KAg$_2$AsO$_4$ in I$\bar{4}$2m, No. 121 by SevenNet-l3i5 (machine-learned potential) => formation energy per atom -1.0 eV per atom
BaNi2GeAs in C2/m, C2/m order with 56% unlike pairs by LAK => density of states within about 0.4 eV of the Fermi energy 0.556 states/eV per atom
RuCu$_3$Al$_8$ in C222, No. 21, (010)-plane biaxial strain: +2%, cell clamped out of plane by PET-MAD-S 1.6 (machine-learned potential) => energy difference ΔE with respect to the unstrained lattice 8.672 meV atom⁻¹, mean in-plane stress (negative in compression) 4.493 GPa
Al2AsSb in R3m, +3% shear strain between [1-100] and [0001] by PET-OMat-S+D3(BJ) (machine-learned potential) => lowest ω$_{opt}$(Γ) (< 0 if imaginary) 53.57 cm⁻¹
Ge8SSe7 in Cm, -2.25% uniaxial strain along [010], other dimensions held by rev-vdW-DF2 => nearest-neighbor distance averaged over all atoms 2.550 Å, shortest bond length from Se to its first coordination sphere 2.579 Å, maximum first-shell bond length around selenium 2.600 Å
CdZnGa$_4$O$_8$ in F$\bar{4}$3m, No. 216, (110) plane strained biaxially by -2.4% by PBEsol => electron band mass 0.22 m_e
ZrTaC2 in P4/mmm by PBE (remark: without LO-TO splitting) => highest optical phonon frequency at Γ 631 cm⁻¹
AlSn in R$\bar{3}$m, No. 166 by r2SCAN (remark: doubtful: it includes the strain energy of another functional's geometry) => energy difference ΔE with respect to the C2/m phase 113.1 meV atom⁻¹
TiSn$_2$S$_4$Se$_2$ in P3m1, No. 156 by HSE03 => calculated E$_g$^dir 0.882 eV
LiHfZr$_2$ in Pmm2, No. 25, -1.5% uniaxial deformation along [001] by PBEsol => density of states within about 0.2 eV of the Fermi energy 1.249 states/eV per atom, avg. Fermi velocity v$_F$ 2.383 10⁵ m/s, energy difference ΔE with respect to the unstrained lattice 0.885 meV atom⁻¹, uniaxial stress σ (positive in tension) -0.791 GPa
Ce3ZrO8 in P4/mmm, started as P-4m2 by PBE (remark: doubtful: it includes the strain energy of another functional's geometry) => energy difference ΔE with respect to the P4/mmm phase -0.04 meV atom⁻¹
HGaO$_2$ in Pa$\bar{3}$, No. 205 by PBE => calculated E$_g$^dir 2.459 eV [experimental value: HGaO2 (α, orthorhombic, Pnma): optical gap 5.27 eV (direct allowed, sol-gel film on quartz annealed at 300 C, UV-VIS absorption)]
Sc7InN8 in P2/m, +3% biaxial strain in the (001) plane, other dimensions held by PET-OMat-S+D3(BJ) (machine-learned potential) => energy difference ΔE with respect to the unstrained lattice 30.38 meV atom⁻¹, mean in-plane stress (negative in compression) 13.35 GPa
Sr2HfZrO6 in I4/m, -1% biaxial strain in the (001) plane by LDA (remark: doubtful) => harmonic mean of the directional hole effective masses 2.442 m_e
W2MoReS8 in Pmm2, -0.75% biaxial strain in the (010) plane by PBE+D3(BJ) => average volume per atom 17 A^3/atom
Cu2Cd3P10 in R3m by rSCAN => calculated energy band gap 1.2 eV
aluminum tantalate in Cmmm, No. 65 by WC => average volume per atom 10 A^3/atom [experimental value: AlTaO4 (C2/m): volume 11.73 Å³/atom (diffraction)]
BaSrTi$_2$S$_6$ in P$\bar{6}$m2, No. 187 by SevenNet-l3i5 (machine-learned potential) => formation energy per atom -1.6 eV per atom
anatase TiO2 in I41/amd, -2.25% uniaxial strain along [001] by PBE (remark: doubtful) => static dielectric constant ε$_0$ 67 [experimental value: unstrained TiO2 (anatase, I41/amd): static permittivity 31]
ZrCd$_2$ in I4/mmm, No. 139 by PET-OMAD-S (machine-learned potential) => average volume per atom 20 A^3/atom
GST124, two-dimensional crystal by PET-OMat-S (machine-learned potential) => formation energy per atom -0.1 eV per atom
Mg$_3$Au in P6$_3$/mmc, No. 194 by PBE (remark: doubtful: the k-mesh, or the interpolation on it, may be too coarse) => density of states at the Fermi energy 0.265 states/eV per atom
InGa3PSb3 in R3m by PBE => calculated density 5.178 g/cc, nearest-neighbor distance averaged over all atoms 2.568 Å, lattice parameter along the a axis 8.662 Å, lattice parameter c 10.66 Å, avg. NN distance at the P site (4 neighbors) 2.511 Å
Zn2SnGeO6 in R3, -1% biaxial strain in the (0001) plane by HSE06@PBE => calculated energy band gap 3.5 eV